When bismuth niobate (BiNbO4) (Cm) is calculated with r²SCAN (remark: without LO-TO splitting), the maximum zone-center phonon frequency (no LO-TO splitting) is 758 cm⁻¹. Experimentally, BiNbO4 (Pnna) has a highest zone-centre phonon of 894 cm⁻¹ (powder, Raman scattering at room temperature).

We ran PET-MAD-S 1.6+D3(BJ) (machine-learned potential) on zinc aluminum selenide (ZnAl2Se4) (I-42m) (under biaxial strain of -2% in the (110) plane) (remark: without LO-TO splitting) and found that its maximum zone-center phonon frequency (no LO-TO splitting) is 424 cm⁻¹.

We ran r²SCAN on Ba2Lu2O5 (P4/mmm) (under biaxial strain of -3% in the (001) plane) (remark: without LO-TO splitting) and found that its maximum zone-center phonon frequency (no LO-TO splitting) is 697 cm⁻¹.

We ran GGA-PBEsol on cesium pentafluoroaluminate (Cs2AlF5) (P4/mmm) (remark: without LO-TO splitting) and found that its maximum zone-center phonon frequency (no LO-TO splitting) is 608 cm⁻¹.

We ran HSE on MgMoF6 (R-3) (remark: without LO-TO splitting) and found that its maximum zone-center phonon frequency (no LO-TO splitting) is 684 cm⁻¹.

We ran GGA-PBEsol on GaBP2 (P-4m2) (under biaxial strain of -1.2% in the (110) plane) (remark: without LO-TO splitting) and found that its maximum zone-center phonon frequency (no LO-TO splitting) is 684 cm⁻¹.

We ran HSE06+D3(BJ) on Sc4Se3SCl4 (Fmm2) ((001) biaxial strain, ε_∥ = +2%, ε_⊥ = 0) (remark: without LO-TO splitting) and found that its maximum zone-center phonon frequency (no LO-TO splitting) is 330 cm⁻¹.

When stannite-type CZTS is calculated with GGA-PBEsol (remark: without LO-TO splitting), the maximum zone-center phonon frequency (no LO-TO splitting) is 343 cm⁻¹. In the lab, Cu2ZnSnS4 (I-4) shows a highest zone-centre phonon of 352 cm⁻¹ (single crystal, polarised Raman scattering).

We ran DFT-LDA on cinnabar cadmium telluride (P3121) (under biaxial strain of +2.4% in the (10-10) plane) (remark: without LO-TO splitting) and found that its maximum zone-center phonon frequency (no LO-TO splitting) is 165 cm⁻¹. As measured, unstrained CdTe (F-43m) has a highest zone-centre phonon of 141 cm⁻¹ (Raman scattering).

We ran GGA-PBEsol on CsKLi2ZrSe4 (P2) (remark: without LO-TO splitting) and found that its maximum zone-center phonon frequency (no LO-TO splitting) is 411 cm⁻¹.

We ran PET-MAD-S 1.6 (machine-learned potential) on CaLaS2 (P4/mmm) (remark: without LO-TO splitting) and found that its maximum zone-center phonon frequency (no LO-TO splitting) is 267 cm⁻¹.

We ran GGA-PBEsol on Ir2CuGa (Fm-3m) (using the Ir2CuAl cell parameters) (remark: without LO-TO splitting) and found that its maximum zone-center phonon frequency (no LO-TO splitting) is 235 cm⁻¹.

We ran r²SCAN on B6P2AsSb3 (P3m1) ((10-10) biaxial strain, ε_∥ = -2.4%, ε_⊥ = 0) (remark: without LO-TO splitting) and found that its maximum zone-center phonon frequency (no LO-TO splitting) is 800 cm⁻¹.

We ran GGA-PBEsol on Si7C (Pmm2) (uniaxial strain ε = +2.4% along [010]) (remark: without LO-TO splitting) and found that its maximum zone-center phonon frequency (no LO-TO splitting) is 680 cm⁻¹.

When TaAl2Cu (P4/mmm) is calculated with SevenNet-l3i5 (machine-learned potential) (remark: without LO-TO splitting), the maximum zone-center phonon frequency (no LO-TO splitting) is 366 cm⁻¹.

We ran EAM (force field) on MgZr4Cu (P4/mmm) (remark: without LO-TO splitting) and found that its maximum zone-center phonon frequency (no LO-TO splitting) is 286 cm⁻¹.

We ran PET-OMat-S (machine-learned potential) on Hg6S5Se (P31m) (remark: without LO-TO splitting) and found that its maximum zone-center phonon frequency (no LO-TO splitting) is 258 cm⁻¹.

We ran MACE-MPA-0 (machine-learned potential) on Al5N3As2 (Cm) (remark: doubtful: it relaxed to a cell whose proportions differ from the given one's by over 8%; without LO-TO splitting) and found that its maximum zone-center phonon frequency (no LO-TO splitting) is 634 cm⁻¹.

We ran r²SCAN on La4Se3SCl4 (Pm) (under biaxial strain of +2.4% in the (001) plane) (remark: without LO-TO splitting) and found that its maximum zone-center phonon frequency (no LO-TO splitting) is 240 cm⁻¹.

We ran MACE-MPA-0 (machine-learned potential) on SrGa2O4 (P21) (remark: without LO-TO splitting) and found that its maximum zone-center phonon frequency (no LO-TO splitting) is 715 cm⁻¹.

When Zn8S3SeTe4 (P3m1) is calculated with Stillinger-Weber (force field) (remark: without LO-TO splitting), the maximum zone-center phonon frequency (no LO-TO splitting) is 416 cm⁻¹.

We ran GGA-PBEsol on β-molybdenum monoboride (Cmcm) (under biaxial strain of +1.2% in the (100) plane) (remark: without LO-TO splitting) and found that its maximum zone-center phonon frequency (no LO-TO splitting) is 675 cm⁻¹.

We ran PET-MAD-S 1.6 (machine-learned potential) on Mg3Zr2 (R-3m) (remark: without LO-TO splitting) and found that its maximum zone-center phonon frequency (no LO-TO splitting) is 244 cm⁻¹.

We ran PET-MAD-S 1.6 (machine-learned potential) on La6As2SbBi3 (C2/m) (remark: without LO-TO splitting) and found that its maximum zone-center phonon frequency (no LO-TO splitting) is 141 cm⁻¹.